HSE06 gives Na₂AgSb [Cmcm, no. 63] a calculated energy gap of 1.08 eV.
r²SCAN+rVV10 gives Ni₃Te₂ [P2₁/m, no. 11] a calculated energy gap of 0.00 eV.
HSE06 gives Ge(SeO₃)₂ [P2₁/c, no. 14] a calculated energy gap of 5.83 eV. Measurements on it find a band gap of 5.27 eV (powder, optical diffuse reflectance).
r2SCAN predicts that La2Cu2Al [C2/c] has a calculated energy gap of 0.00 eV.
HSE06 predicts that KCdZn₂(BO₃)₂F [P-31c, no. 163] has a calculated energy gap of 4.69 eV.
an optimally tuned hybrid with spin-orbit coupling predicts that Ag₂SnSeS₂ [Cmc2₁, no. 36] has a calculated energy gap of 1.24 eV.
r2SCAN gives cristobalite-type BAsO₄ a calculated energy gap of 5.40 eV.
r²SCAN+rVV10 gives TaSb3O7 [P-1] a calculated energy gap of 2.67 eV.